Calculated properties

1. Al2NP in No. 164: rev-vdW-DF2 volume 11.9 A^3/atom
2. wurtzite beryllium sulfide: PET-MAD-S 1.6 (machine-learned potential) c44 53.17 GPa
3. ordered Si0.5Ge0.5 in No. 186, -1.5% biaxial strain in the (0001) plane: GGA-PBEsol lowest optical phonon frequency at Γ (imaginary shown as negative) 50.65 cm-1
4. rocksalt scandium monosulfide, +0.75% biaxial strain in the (110) plane: PET-OMAD-S (machine-learned potential) strain energy 1.151 meV atom⁻¹, average in-plane normal stress (+ tensile, − compressive) 1.424 GPa
5. Li5NbO5 in C2/m: GGA-PBEsol (remark: without LO-TO splitting) highest phonon wavenumber at q = 0 (without LO–TO splitting) 722 cm-1
6. Ge7Si3 in R3m, +0.8% biaxial strain in the (10-10) plane: PET-OMat-S (machine-learned potential) strain energy 1.357 meV atom⁻¹, average in-plane normal stress (+ tensile, − compressive) 1.176 GPa
7. magnesium indium oxide (MgIn2O4) in No. 139: r²SCAN crystallographic density Dx 6.577 g/cm3, mean NN distance 1.956 Å, lattice parameter a 3.782 Å, lattice parameter c 11.22 Å, mean bond length between the In site and its 9 nearest neighbours 2.517 Å
8. CuF2, sheet, +1.2% biaxial strain in its plane: r²SCAN mean NN distance 1.912 Å, thickness between the outermost atoms 1.847 Å, smallest first-neighbour distance of fluorine 1.912 Å, d_max from F to its first coordination shell 1.923 Å
9. MgSiAs2O8 in Amm2, -2% uniaxial strain along [010]: GGA-PBEsol conduction-band effective mass 0.40 mₑ
10. ordered Sn0.25Si0.75 in No. 115, -1% biaxial strain in the (110) plane: GGA-PBEsol strain energy 1.946 meV atom⁻¹, average in-plane normal stress (+ tensile, − compressive) -1.333 GPa
11. beta′-ZnAg: SevenNet-0 (machine-learned potential) volume 16.3 A^3/atom; vs experiment: volume 15.72 Å³/atom (diffraction)
12. Nb2W3 in Fmmm, +1.5% biaxial strain in the (001) plane: AM05 average DOS within approximately ±0.2 eV of the Fermi level 0.529 states/eV per atom, strain energy 8.574 meV atom⁻¹, average in-plane normal stress (+ tensile, − compressive) 5.529 GPa
13. spinel zinc chromite, +2.4% biaxial strain in the (001) plane: r²SCAN (remark: not the ground state) largest local magnetic moment (spin contribution) 2.453 μ_B, strain energy 9.737 meV atom⁻¹, average in-plane normal stress (+ tensile, − compressive) 6.202 GPa
14. SnPb2Se3 in No. 47: RPBE average DOS within approximately ±0.4 eV of the Fermi level 0.378 states/eV per atom
15. PbHfSrBaO6 in No. 216: r²SCAN computed VBM–CBM gap 3.07 eV
16. ordered TiSi0.5Ge0.5 in No. 47, +1.6% uniaxial strain along [100]: MACE-MPA-0 (machine-learned potential) strain energy 1.174 meV atom⁻¹, uniaxial tensile stress (negative in compression) 1.568 GPa
17. CoCuKF5 in No. 74: r²SCAN net spin moment 0.40 Bohr magnetons per atom
18. ordered Sn0.5Ge0.5O2 in No. 13, -1.2% biaxial strain in the (100) plane: GGA-PBEsol strain energy 2.981 meV atom⁻¹, average in-plane normal stress (+ tensile, − compressive) -3.853 GPa
19. SnGeSi4As8 in No. 6: PBEsol+D3(BJ) average DOS within approximately ±0.4 eV of the Fermi level 0.270 states/eV per atom
20. R8 Si in R-3: r²SCAN crystallographic density Dx 2.570 g/cm3, mean NN distance 2.350 Å, lattice parameter a 9.424 Å, lattice parameter c 5.662 Å, mean bond length between the Si site and its 4 nearest neighbours 2.375 Å; vs experiment: Si (diamond cubic, Fd-3m): density 2329 kg/m³ (298 K)
21. 211 MAX phase AlNb2C, on the lattice of Nb2GaC: GGA-PBEsol average DOS within approximately ±0.2 eV of the Fermi level 0.399 states/eV per atom, G_VRH 125.2 GPa, Hill Young's modulus EH 309.7 GPa, c11 335.5 GPa, c12 99.64 GPa, c13 143.7 GPa; vs experiment: unstrained AlNb2C (P63/mmc): shear modulus 117 GPa (polycrystal, ultrasonic speeds of sound), Young's modulus 286 GPa
22. ZrCo6SiGe5 in No. 183, -1.5% biaxial strain in the (0001) plane: DFT-LDA (remark: doubtful: the average over energy may be far from the value at the Fermi level itself, and can even change the other way) average DOS within approximately ±0.4 eV of the Fermi level 0.703 states/eV per atom
23. MgNaAs in No. 129, -0.5% uniaxial strain along [100]: DFT-LDA strain energy 0.140 meV atom⁻¹, uniaxial tensile stress (negative in compression) -0.408 GPa
24. HfWTa3C5 in No. 44, on the lattice of Ta3WVC5: WC computed VBM–CBM gap 0.00 eV